DFT results

PBEsol predicts that α-quartz silica (-3% biaxial strain in the (0001) plane) has an average volume per atom of 12.1 A^3/atom. Experiment gives unstrained SiO2 (P3121) a volume of 12.56 Å³/atom (diffraction). rigid-ion Morse (force field) predicts that SnSi3O8 [P1] (remark: doubtful: it relaxed to a cell whose proportions differ from the given one's by over 8%) has a Hill-averaged shear modulus GH of 14.32 GPa, a Young's modulus E in the Hill approximation of 38.64 GPa, a Poisson's ratio (Voigt–Reuss–Hill average) of 0.349, a longitudinal wave velocity of the polycrystalline aggregate of 5.260 km s⁻¹, a polycrystalline transverse sound velocity of 2.534 km s⁻¹ and a θD from the mean sound velocity of 309.7 K. PBEsol gives Pt8GeSi3 [Pm] (on the lattice of Ni8GeSi3) a DOS near EF (about ±0.4 eV) of 0.275 states/eV per atom. WC gives α-tin [Fd-3m] (-0.75% biaxial strain in the (001) plane) a DOS near EF (about ±0.2 eV) of 0.075 states/eV per atom. PBEsol predicts that rock-salt cadmium telluride has an average volume per atom of 27.0 A^3/atom. Experimentally, CdTe (F-43m) has a volume of 34.01 Å³/atom (diffraction). PBEsol gives Zr2N2O [P21/m] (+3% biaxial strain in the (001) plane, other dimensions held) a calculated direct band gap of 1.580 eV. PBEsol predicts that Mg3Hg3Zn2Se8 [Cmm2] has an average volume per atom of 26.1 A^3/atom. rev-vdW-DF2 gives bismuth ferrite [P4mm] (-1.6% biaxial strain in the (001) plane) a lattice strain perpendicular to the (001) planes of 1.967 %. PBE gives InH2F [P4/mmm] (remark: without LO-TO splitting) a highest Γ-point phonon frequency of 1578 1/cm. PBE predicts that Pt5Ni3Ge2Si6 [Pm] (+2.4% uniaxial strain along [100], other dimensions held) has a DOS near EF (about ±0.4 eV) of 0.285 states/eV per atom, an E(ε) − E(0) of 5.733 meV/atom and a uniaxial stress (tension positive) of 5.220 GPa. r2SCAN+rVV10 predicts that Pb2FeNbO6 [P4/mmm] has a DOS near EF (about ±0.2 eV) of 0.118 states/eV per atom, a spin polarization near the Fermi level of -60.59 % and a maximum spin magnetic moment on a single atom of 4.067 Bohr magnetons. Experiment gives PbFe0.5Nb0.5O3 (alloy, rhombohedral perovskite, R3) an ordered moment of 0.8 μB (polycrystal, for Fe, 77 K, neutron diffraction). PBEsol predicts that 2H-SiC [P63mc] (+1.12% shear strain between [0001] and [1-100]) has an average nearest-neighbor distance of 1.881 Å, a d_min(Si–first shell) of 1.880 Å and a longest Si bond length in the first coordination shell of 1.897 Å. SevenNet-l3i5 (machine-learned potential) gives ScGaAl2O6 [R3] (R3 order with 38% unlike pairs) an average volume per atom of 9.8 A^3/atom. LDA predicts that TiMo2Si6 [C222] (+4.5% shear strain between [010] and [001]) has a DOS near EF (about ±0.2 eV) of 0.376 states/eV per atom, an E(ε) − E(0) of 12.75 meV/atom and a τ of 6.816 GPa. PBEsol predicts that yttrium tantalate [P-4m2] (remark: doubtful) has a conduction-band effective mass of 0.66 m0. MACE-MPA-0 (machine-learned potential) predicts that nickel trialuminide [I4/mmm] has an average volume per atom of 13.9 A^3/atom.